Compound  Space group  Case  Theory  Remark  Computed E_g (direct) [eV]  expt.
Mg₃Zn₂Se₂Te₃  R3m, rhombohedral  +2% biaxial strain parallel to (101̄0)  r²SCAN  -  1.234  -
lanthanum oxide (La₂O₃)  R3̄c, rhombohedral  -  HISS  -  6.160  La2O3 (C-form, Ia-3): optical gap = 5.6 eV (film, onset of strong absorption, UV absorption edge)
Pb₄O₂SBr₂  C2/m, monoclinic  -  evGW0@r2SCAN  -  2.727  -
Ruddlesden-Popper Ba2ZrO4  I4/mmm  at 12 GPa  B3LYP  -  5.229  -
GeF₄  I4̄3m, cubic  P = 1 GPa  DD-RSH-CAM  -  13.67  -
AlSiTe₃  P3̄1m, trigonal  -  HSE  -  1.873  -
tin oxide (SnO)  Pmn2₁, orthorhombic  +2% biaxial strain parallel to (001)  HSE  -  3.010  unstrained SnO (P4/nmm): smallest direct gap = 2.27 eV
KAuSe2O8  P-1  -  r2SCAN+D3(BJ)-ATM  doubtful: the cell's symmetry or starting geometry may have kept it from a lower structure  2.599  -
gallium telluride (Ga₂Te₅)  I4/m, tetragonal  shear strain of +3.6% between the [001] and [110] directions  DD-PBE0+SOC  -  1.394  Ga2Te5 (I4/m): smallest direct gap = 1.36 eV (film, optical absorption corrected for scattering)
ZrGeO₄  Cmmm, orthorhombic  +3% biaxial strain parallel to (001)  WC  -  1.305  -
Sr2NaO2Br  R-3m  -  SG4  -  2.330  -
β-cristobalite AlPO₄  -  -  HSE  -  7.164  -
Al₃BN₃P  P3m1, trigonal  -  B3PW91  -  2.945  -
KTlTeSe4  Cm  +2.4% biaxial strain in the (001) plane  MN12-SX  -  1.696  -
InGaSSe  P6₃mc, hexagonal  -  HISS  -  2.012  -
Ga₂Al₂P₃Sb  R3m, rhombohedral  shear strain of +6.75% between the [0001] and [11̄00] directions  SCAN  -  0.332  -